First-principles data

Q: What does r2SCAN meta-GGA give for PtPbSi (space group F-43m, cubic)?
A: The mean atomic volume is 21.2 Å3/atom.

Task: estimate the r2SCAN meta-GGA result for rock-salt AlN (+1.6% biaxial strain in the (111) plane).
Answer: mean atomic volume 8.4 Å3/atom
In the lab, unstrained AlN (P63mc) shows a volume of 10.43 Å³/atom (diffraction).

Q: What does MACE-MPA-0 (machine-learned potential) give for Ni4GeSi3 (space group Pm) (-0.75% uniaxial strain along [001])?
A: The mean atomic volume is 12.5 Å3/atom.

Task: estimate the DFT (PBEsol) result for Mg<sub>2</sub>Cd<sub>2</sub>SeTe<sub>3</sub> (space group Cm, monoclinic) (+0.8% uniaxial strain along [001]).
Answer: mean atomic volume 31.9 Å3/atom

Task: estimate the MACE-MPA-0 (machine-learned potential) result for Zr2VRu3Si3 (space group Amm2).
Answer: mean atomic volume 15.3 Å3/atom

Task: estimate the PBE+D3(BJ) result for NaCl-type LaAs (-1.2% biaxial strain in the (001) plane).
Answer: mean atomic volume 28.3 Å3/atom
In the lab, unstrained LaAs (Fm-3m) shows a volume of 28.72 Å³/atom (diffraction).

Task: estimate the DFT-LDA result for Ta3VS10 (space group Pm).
Answer: mean atomic volume 22.6 Å3/atom

Task: estimate the DFT-LDA result for VNb<sub>2</sub>CN<sub>2</sub> (space group Immm, orthorhombic) (remark: doubtful).
Answer: mean atomic volume 10.0 Å3/atom

Q: What does DFT (PBE) give for Na<sub>2</sub>ZnGe (space group Cmcm, orthorhombic)?
A: The mean atomic volume is 23.7 Å3/atom.
As measured, Na2ZnGe (Cmcm) has a volume of 23.45 Å³/atom (167 K, diffraction).

Q: What does MACE-MPA-0 (machine-learned potential) give for Ta3NbC4 (space group P4/mmm)?
A: The mean atomic volume is 11.2 Å3/atom.

Q: What does GFN1-xTB (tight binding) give for rock-salt VC (space group Fm-3m) (at 10 GPa)?
A: The mean atomic volume is 8.4 Å3/atom.
As measured, VC (Fm-3m) at ambient pressure has a volume of 9.14 Å³/atom (diffraction).

Task: estimate the DFT (PBE) result for K<sub>2</sub>TaNbO<sub>6</sub> (space group Fm-3m, cubic).
Answer: mean atomic volume 13.0 Å3/atom